Calculated properties

compound & symmetry & case & functional & remark & bulk modulus B [GPa] & lab value \\
\hline
AlBN2 & R3m, No. 160 & - & GGA-PBEsol & - & 253 & - \\
O3-NaTiO2 & R-3m, No. 166 & - & GGA-PBEsol & - & 135 & - \\
zinc-blende GaAs & F-43m, No. 216 & -1.2% [110] uniaxial strain & GGA-PBEsol & - & 72 & unstrained GaAs (F-43m): bulk modulus = 75.5 GPa (300 K, adiabatic) \\
Cu3Au-type Pt3Zn & - & - & GGA-PBEsol & - & 247 & - \\
LaPd & Cmcm, No. 63 & - & PET-OMAD-S (machine-learned potential) & doubtful: it relaxed to a cell whose proportions differ from the given one's by over 8% & 63 & - \\
CsCl-type YZn & - & - & GGA-PBE & - & 61 & bulk modulus = 64.2 GPa (single crystal, from single-crystal elastic constants) \\
Cs4I3Br & Im-3m & - & GGA-PBEsol & - & 13 & - \\
CuIr & P4/mmm, No. 123 & - & DFT-LDA & - & 279 & - \\
TiCuAl & P3m1, No. 156 & - & GGA-PBEsol & - & 115 & - \\
SnSiO3 & R-3 & - & GGA-PBEsol & - & 49 & - \\
zinc-blende AlP & F-43m, No. 216 & +2.4% (001) biaxial strain & GGA-PBEsol & - & 79 & unstrained AlP (F-43m): bulk modulus = 95 GPa \\
D022 TaAl3 & I4/mmm, No. 139 & - & GGA-PBEsol & - & 139 & - \\
Ti3InN4 & Pm-3m, No. 221 & - & GFN1-xTB (tight binding) & - & 235 & - \\
WMoC & P3m1 & - & r²SCAN & - & 310 & - \\
RuCuTi2 & P4/mmm, No. 123 & - & PET-OMAD-S (machine-learned potential) & - & 160 & - \\
rock-salt SrSe & - & +1.5% [001] uniaxial strain & GGA-PBEsol & - & 43 & unstrained SrSe (Fm-3m): bulk modulus = 45.2 GPa (powder) \\